Simulation summary

| Crystal | Space group | System | lab value | Method | Remark | net magnetic moment μ [μB per atom] |
|---|---|---|---|---|---|---|
| VCuCsN2 | P-4m2 | - | - | DFT (LDA) | doubtful | 0.00 |
| FeRuBi2O6 | Pmm2 | - | - | AM05 | doubtful | 0.33 |
| Ni4Fe3Mn | P2/m | biaxial ε∥ = +1.5%, (001) plane | - | LDA (VWN) | - | 1.45 |
| Rb2IrF6 | P-3m1 | - | - | DFT-PBEsol | - | 0.11 |
| Nb2Mn2Mg2O9 | P-3c1 | - | - | PBE+U | - | 0.00 |
| AlGd3K3As4 | P63mc | - | - | PBE+U | - | 2.18 |
| NbHf2TiO8 | P2 | uniaxial [010] strain of +1.5% | - | DFT-HSE06 | - | 0.08 |
| copper manganese antimonide | F-43m | constrained to the MnPtSb lattice | - | WC+SOC | - | 1.47 |
| VTiSr2O6 | P4/mmm | - | - | DFT-r2SCAN | - | 0.10 |
| Mn3Pt | Pm-3m | - | - | DFT-PBE | not the ground state | 0.51 |
| FePt | R-3m | - | FePt (P4/mmm): saturation moment per atom = 1.7 μB (magnetization) | DFT-PBEsol | - | 1.57 |
| Pd2Ni3 | Immm | spins ferromagnetic | - | DFT (LDA) | - | 0.53 |
| TaPb2FeO6 | Fm-3m | biaxial ε∥ = +2%, (111) plane | - | LDA (VWN)+U | doubtful | 0.50 |
| CoFe3B2 | Fmm2 | biaxial ε∥ = +0.8%, (010) plane | - | DFT (LDA) | - | 0.88 |
| AlAg2Co2As | P3m1 | uniaxial [0001] strain of +1.5% | - | optB86b-vdW | doubtful | 0.00 |
| La2NiSnO6 | P4/mmm | on the lattice of La2NiGeO6 | - | DFT (LDA) | - | 0.05 |
| Mn2Rh2SbAs3 | Pm | - | - | DFT-PBE | - | 0.00 |
| Ni6CoMn | P4/mmm | - | - | DFT-PBE | - | 1.09 |
| Ni2FeMnP2 | Pmn21 | - | - | DFT-PBE | - | 0.53 |
| AlPtCoTi | Pmmm | biaxial ε∥ = -0.8%, (001) plane | - | DFT-PBE | - | 0.23 |
| FeMnO3 | R3c | - | - | DFT-PBEsol | - | 1.40 |
| MnPd2Sb | P4/mmm | spins ferromagnetic | MnPd2Sb (L2_1 Heusler, Fm-3m): saturation moment per atom = 1.1 μB | PW91 | - | 1.03 |
| NiCoFe | Imm2 | - | Fe0.3333Co0.3333Ni0.3333 (alloy, Fm-3m): saturation moment per atom = 1.7 μB (5 K, SQUID magnetometry) | WC | - | 1.59 |
| CaCu5-type LaNi5 | P6/mmm | - | - | WC | - | 0.19 |
| Al3MnNi4 | Im-3m | - | - | WC | - | 0.49 |
| CoSb2Te4 | - | sheet, -1.5% biaxial strain in its plane | - | DFT-PBE | - | 0.15 |
| Bi2NiSiO6 | R3 | - | - | DFT-r2SCAN | - | 0.20 |
| MnCoBaF7 | C2 | - | - | DFT-r2SCAN | - | 0.00 |
| chromium(III) chloride | - | isolated sheet | - | DFT-r2SCAN | - | 0.75 |
| Co2Fe3 | I4/mmm | biaxial ε∥ = +2.25%, (001) plane | - | revPBE | - | 2.28 |
| chromium ditelluride | Pa-3 | ferromagnetic | CrTe2 (P-3m1): saturation moment per atom = 0.5667 μB | revPBE | - | 0.77 |
| VMoSe4 | P-6m2 | - | - | rSCAN | - | 0.17 |